Computed values

| crystal | space group | system | functional | atomic volume [A^3/atom] | expt. |
|---|---|---|---|---|---|
| Ta₃W₃N₄ | #99 | -0.5% uniaxial strain along [110] | DFT-PBEsol | 11.5 | - |
| Ge₃Bi₂Te₆ | #160 | +1% biaxial strain in the (0001) plane | r2SCAN+rVV10 | 30.8 | unstrained Ge3Bi2Te6 (R3m): volume 28.37 Å³/atom (diffraction) |
| TaNiSi₂ | #139 | - | rev-vdW-DF2 | 13.6 | - |
| MnCuCd₂ | #123 | +1.2% biaxial strain in the (001) plane | DFT-PBE | 17.3 | - |
| RuCoSi4 | P4/mmm | at 8 GPa | DFT-PBE | 13.3 | - |
| RuCoAl₂ | #123 | - | DFT-PBEsol | 12.3 | - |
| TiO₂ | #227 | -2.25% biaxial strain in the (110) plane | Buckingham (force field) | 25.1 | unstrained TiO2 (P42/mnm): volume 10.40 Å³/atom (diffraction) |
| Li₂PtGa | #216 | -1.5% biaxial strain in the (110) plane | SevenNet-l3i5 (machine-learned potential) | 13.7 | unstrained Li2PtGa (F-43m): volume 13.97 Å³/atom (diffraction) |